Computed values

1. ordered Cd0.5Hg0.5S (#5): HSE06@PBE calculated smallest direct gap 1.549 eV
2. Be4MnZn (#216): PET-OMat-S (machine-learned potential) (remark: without LO-TO splitting) highest zone-center phonon frequency 784 cm-1
3. In2GaAlS6 (#187): PBE+D3 hole mass (harmonic mean over directions) 0.892 m_e
4. ordered MoSe1.75S0.25, isolated sheet, ε_biax = +2% in plane: GFN1-xTB (tight binding) mean electron effective mass 0.57 m_e
5. BaW6O18 (#183), under biaxial strain of -1.5% in the (0001) plane: DFT (PBEsol) lattice constant a 7.305 Å, lattice constant c 7.635 Å, density 7.193 g/cm³, mean distance to the nearest neighbour 1.933 Å, shortest distance from O to its first shell of neighbours 1.883 Å, longest distance from O to its first shell of neighbours 1.924 Å
6. rutile NiF2 (P42/mnm): r2SCAN0 calculated band gap 7.9 eV; vs expt.: band gap 9.0 eV
7. H2NiO2 (#164): vdW-DF-C09 largest spin moment on one atom 1.581 μB; vs expt.: ordered moment 2 μB (beta, brucite type, powder, for Ni, neutron diffraction)
8. AgYOS (#25): DFT (PBE) mean electron effective mass 0.47 m_e